DFT (LDA) gives chalcopyrite silver indium diselenide (space group I4̄2d) a mean atomic volume of 27.0 Å^3/atom. Measurements on it find a volume of 27.27 Å³/atom (diffraction).

rev-vdW-DF2 gives trigonal W₂Mo₂Se₃Te₅ (space group P3m1) (under biaxial strain of +0.8% in the (0001) plane) a mean atomic volume of 23.8 Å^3/atom.

optB88-vdW gives hexagonal SbB₅N₆ (space group P6̄m2) (remark: doubtful: it includes the strain energy of another functional's geometry) a formation enthalpy of 0.46 eV atom⁻¹.

DFT (PBE) predicts that monoclinic Lu₂HfSiO₇ (space group Cm) has a conduction-band effective mass of 0.45 m_0.

HSE06@PBE predicts that a nanosheet of bismuth triselenide has a calculated bandgap energy of 1.69 eV.

MACE-MPA-0 (machine-learned potential) gives rhombohedral GaB₁₂C₂ (space group R3̄m) a mean atomic volume of 7.8 Å^3/atom.

DFT (PBE) gives cubic PbSiGe₂ (space group F4̄3m) a compression modulus of 46 GPa.

PET-OMAD-S (machine-learned potential) predicts that cubic NbW (space group Pm3̄m) has a mean atomic volume of 16.5 Å^3/atom.

DFT (PBE) predicts that rhombohedral Al₃B₂As₃N₂ (space group R3m) (pressurized to 4 GPa) has a crystal density of 4.233 g/cm³, a mean nearest-neighbour distance of 1.965 Å and a mean N-site bond distance (CN = 4) of 1.892 Å.

HSE06@PBE gives monoclinic CsSbO₂ (space group C2/c) a calculated bandgap energy of 3.44 eV.

hybrid DFT (HSE06) gives trigonal Ta₃VSe₈ (space group P3m1) a total magnetic moment per atom of 0.24 μB per atom.

DFT (PBE) predicts that orthorhombic NiCoB (space group Fmmm) has a mean atomic volume of 8.7 Å^3/atom.

PBE+D3(BJ) predicts that β-germanium(IV) nitride (space group P6₃/m) (remark: doubtful: it includes the strain energy of another functional's geometry) has a formation enthalpy of -0.16 eV atom⁻¹. In the lab, Ge3N4 (phase not stated) shows a formation enthalpy of -61.9 kJ/mol (298 K).

DFT (LDA) gives orthorhombic TaNbMo₂ (space group Pmmm) (sheared by +1.5% between the [010] and [001] axes) a calculated bandgap energy of 0.00 eV.

MACE-MPA-0 (machine-learned potential) predicts that tetragonal EuPbTi₂O₆ (space group P4/mmm) has a mean atomic volume of 12.4 Å^3/atom.

PET-OMat-S (machine-learned potential) predicts that trigonal Co₂NiPt₃ (space group P3̄m1) has a lowest ω_opt(Γ) (< 0 if imaginary) of -51.70 cm⁻¹.

DFT (PBE) predicts that orthorhombic AgLiTa₂O₆ (space group Cmmm) (pressurized to 12 GPa) has a mean atomic volume of 11.3 Å^3/atom.

DFT (PBE) gives Cu2O (space group Pn-3m) (-3% uniaxial strain along [111]) a lowest ω_opt(Γ) (< 0 if imaginary) of 68.38 cm⁻¹.

DFT (r2SCAN) predicts that TiPN3 (space group Amm2) has a mean atomic volume of 12.7 Å^3/atom.

DFT (PBE) gives monoclinic InAl₃O₆ (space group Cm) a mean atomic volume of 11.1 Å^3/atom.

DFT (PBEsol) gives tetragonal CuAsSe₂ (space group P4̄m2) a mean atomic volume of 22.3 Å^3/atom.

PET-OMat-S (machine-learned potential) gives ilmenite-type MnNiO₃ (under uniaxial strain of +4.5% in the [11̄00] direction) (remark: not the ground state) a strain energy per atom of 14.32 meV/atom and a uniaxial stress (tension positive) of 10.37 GPa.

PET-OMAD-S (machine-learned potential) predicts that BaBr2 (space group P-62m) (on the lattice of BaCl2) has a G_VRH of 19.75 GPa, an isotropic Young's modulus in the Voigt–Reuss–Hill (VRH) scheme of 53.44 GPa, a C11 of 87.00 GPa, a C12 of 50.23 GPa, a C13 of 50.01 GPa and a C33 of 73.06 GPa.

DFT (r2SCAN) gives trigonal InAl₂BP₄ (space group P3m1) a mean atomic volume of 19.5 Å^3/atom.

DFT (PBE) predicts that hexagonal HfWN₂ (space group P6̄m2) has a mean atomic volume of 12.7 Å^3/atom.

PBE+U predicts that tetragonal NaLi₂FeO₃ (space group P4₂/mnm) has a mean atomic volume of 11.7 Å^3/atom.

DFT (PBE) predicts that orthorhombic rubidium hydroxide (space group Cmcm) (under biaxial strain of -2% in the (001) plane) has a lattice parameter a of 4.135 Å, a lattice constant b of 12.21 Å, a unit-cell edge length c of 4.260 Å, a crystal density of 3.165 g/cm³, a mean nearest-neighbour distance of 1.571 Å and a shortest bond length from Rb to its first coordination sphere of 2.766 Å. In experiments on unstrained RbOH (B33, Cmcm), the density is 3.203 g/cm³.

PBE0@PBE gives trigonal SnGeSi₂S₈ (space group P3) a calculated bandgap energy of 2.56 eV.

r2SCAN+D4 predicts that MgSe (space group F-43m) (on the lattice of MgS) has a compression modulus of 90 GPa. Experiment gives MgSe (Fm-3m) a bulk modulus of 62.8 GPa (powder, energy-dispersive X-ray diffraction under pressure).

DFT (PBE) predicts that ruthenium metal (under biaxial strain of +1% in the (0001) plane) has an electronic DOS in a window of about ±0.2 eV centered on the Fermi energy of 0.853 states/eV per atom, a ⟨v_F⟩ of 6.195 10⁵ m/s, a strain energy per atom of 5.276 meV/atom and a mean in-plane stress σ_∥ (positive = tensile) of 6.095 GPa.

EAM (force field) predicts that rhombohedral WCu (space group R3̄m) (under biaxial strain of -0.75% in the (0001) plane) has a mean atomic volume of 15.0 Å^3/atom.

LAK gives TiMo (space group R-3m) (remark: doubtful: it includes the strain energy of another functional's geometry) an E − E(C2/m) of 126.6 meV/atom.